Computed values

tetragonal SrCoCO2 (P4/mmm, No. 123) / GGA-PBEsol / cell volume per atom: 11 A^3/atom
cubic CsGeBr3 / GGA-PBEsol / cell volume per atom: 33 A^3/atom
Ba4PdO6 (R-3c), +1.6% biaxial strain in the (10-10) plane / LAK / cell volume per atom: 18 A^3/atom
tetragonal MnFeNi6 (P4/mmm, No. 123) / GGA-PBEsol / cell volume per atom: 11 A^3/atom
monoclinic Ga2Al2SiO8 (C2/m, No. 12), under biaxial strain of -0.8% in the (001) plane / GGA-PBE / cell volume per atom: 10 A^3/atom
orthorhombic FeRhPtAl (Pmmm, No. 47), [010] axis strained uniaxially by +2% / PET-OMat-S (machine-learned potential) / cell volume per atom: 14 A^3/atom
monoclinic ordered Ge0.375Si0.625 (Cm, No. 8) / GGA-PBEsol / cell volume per atom: 21 A^3/atom
alpha-NiS (P6_3/mmc, No. 194), [1-100] axis strained uniaxially by +1% / LDA / cell volume per atom: 13 A^3/atom [experimental value: unstrained NiS (P63/mmc): volume = 13.71 Å³/atom (300 K, diffraction)]
orthorhombic TaWO5 (Amm2, No. 38), under biaxial strain of +1.5% in the (100) plane / GGA-PBEsol / cell volume per atom: 14 A^3/atom
Sn4Ge3C (P-43m), -1.2% uniaxial strain along [111] / CHGNet 0.3.0 (machine-learned potential) / cell volume per atom: 26 A^3/atom
tetragonal Ca4PBiO (I4mm, No. 107), under biaxial strain of +1% in the (100) plane / GGA-PBE / cell volume per atom: 25 A^3/atom
wurtzite InP (P6_3mc, No. 186), [1-100] axis strained uniaxially by -1.6% / GFN1-xTB (tight binding) / cell volume per atom: 27 A^3/atom [experimental value: unstrained InP (F-43m): volume = 25.27 Å³/atom (diffraction)]
cubic AgF (Pm-3m, No. 221), under biaxial strain of +2% in the (001) plane / GGA-PBEsol / cell volume per atom: 13 A^3/atom [experimental value: unstrained AgF (Fm-3m): volume = 14.89 Å³/atom (diffraction)]
R-Nb2O5 (C2/m, No. 12), [010] axis strained uniaxially by +1.5% / SevenNet-l3i5 (machine-learned potential) / cell volume per atom: 15 A^3/atom [experimental value: unstrained Nb2O5 (C2/m): volume = 14.64 Å³/atom (diffraction)]
cubic YMg3 (Fm-3m, No. 225), under 3 GPa / PET-MAD-S 1.6 (machine-learned potential) / cell volume per atom: 23 A^3/atom
SnGe2Si3N8 (Pm), +2% uniaxial strain along [001] / GGA-PBE / cell volume per atom: 12 A^3/atom